Simulation summary

carbon disulfide (Pnma) by DD-RSH-CAM => calculated smallest valence-to-conduction band gap at the same k-point 6.094 eV
Cu2HgHfS3Se (Cm) by PET-OMAD-S (machine-learned potential) => K_0 73 GPa
NiSbSe4 (C2/m) by LDA => density of states within about 0.2 eV of the Fermi energy 0.617 states/eV per atom
MgNiSn2O6 (R3), spins antiparallel between neighbouring (10-10) planes by r2SCAN50 => largest atomic spin magnetic moment 1.843 μ_B, relative energy E_rel (FM-initialized state taken as zero) 0.83 meV per Ni atom
Rb2CaSnTe4 (I-42m) by M11 => calculated smallest valence-to-conduction band gap at the same k-point 6.107 eV
NaCl-type rubidium hydride by WC => calculated band-gap energy 2.75 eV [experiment: band gap 4.91 eV (powder, optical transmission)]
Hf2Sc4CuAu (Pmmm), +3% [010]/[001] shear strain by PBEsol => calculated band-gap energy 0.00 eV
TiSn2S6 (R-3) by MS1 => calculated smallest valence-to-conduction band gap at the same k-point 0.862 eV